Computed values

BiTlTe2 (space group R3m) by r²SCAN (remark: doubtful) → c-axis κ_lat at 300 K 0.473 W/mK
O3-type CoNaO2 by r²SCAN (remark: doubtful: two programs disagree under PBEsol) → c-axis κ_lat at 300 K 15.83 W/mK; vs measured: thermal conductivity = 37 W/(m K) (in the basal plane, 300 K)
Al3B2Sb5 (space group R3m) by r²SCAN (remark: doubtful: the k-mesh, or the interpolation on it, may be too coarse) → c-axis κ_lat at 300 K 17.05 W/mK
TiSi5C6 (space group P3m1) by GGA-PBEsol (remark: doubtful: two programs disagree under PBEsol) → c-axis κ_lat at 300 K 37.16 W/mK
ferroelectric TaLiO3 by r²SCAN → c-axis κ_lat at 300 K 8.343 W/mK; vs measured: thermal conductivity = 4.4 W/(m K) (298 K)
GaAlCu2O4 (space group P-3m1), SL with (m, n) = (1, 1) by GGA-PBEsol (remark: doubtful: two programs disagree under PBEsol) → c-axis κ_lat at 300 K 46.27 W/mK
CuAlS2 (space group P-4m2) by r²SCAN (remark: doubtful: two programs disagree under PBEsol) → c-axis κ_lat at 300 K 8.173 W/mK
BeS (space group P-3m1) by rev-vdW-DF2 (remark: doubtful: two programs disagree under rev-vdW-DF2) → c-axis κ_lat at 300 K 3.392 W/mK